DFT results

| Compound | Symmetry | Case | Theory | Remark | Result | measured |
|---|---|---|---|---|---|---|
| SiCl3 | R-3 | pressure: 1.5 GPa | rev-vdW-DF2 | - | calculated lowest direct bandgap 5.009 eV | - |
| GeSb2SeTe3 | Pm | - | DFT (LDA) | doubtful: the gap is so narrow that the bands may be crossed or inverted | calculated lowest direct bandgap 0.289 eV | - |
| N2S3O | Cc | - | DFT (r2SCAN) | - | calculated lowest direct bandgap 2.448 eV | - |
| chalcopyrite copper gallium ditelluride | - | - | hybrid DFT (HSE06) | - | calculated lowest direct bandgap 1.324 eV; direction-averaged hole mass m_h (harmonic mean) 0.222 m_0 | band gap 1.2 eV (chalcopyrite, 300 K); CuGaTe2 (I-42d): hole mass 0.65 m_e (powder, doped, 300 K, density-of-states mass from measured Seebeck and Hall data) |
| Pb2ScBiO6 | Fm-3m | - | RS-DDH | - | calculated lowest direct bandgap 3.644 eV | - |
| cadmium(II) selenide | R-3m | - | PBEsol+D3 | - | calculated lowest direct bandgap 0.307 eV | CdSe (wurtzite, P63mc): band gap 1.75 eV (298 K) |
| C6H10N2O4 | Ibam | pressure: 6 GPa | DFT (r2SCAN) | - | calculated lowest direct bandgap 1.681 eV | - |
| HgSb2SeSCl2 | Cm | biaxially strained by -2% in the (100) plane | evGW0@r2SCAN | - | calculated lowest direct bandgap 2.375 eV | - |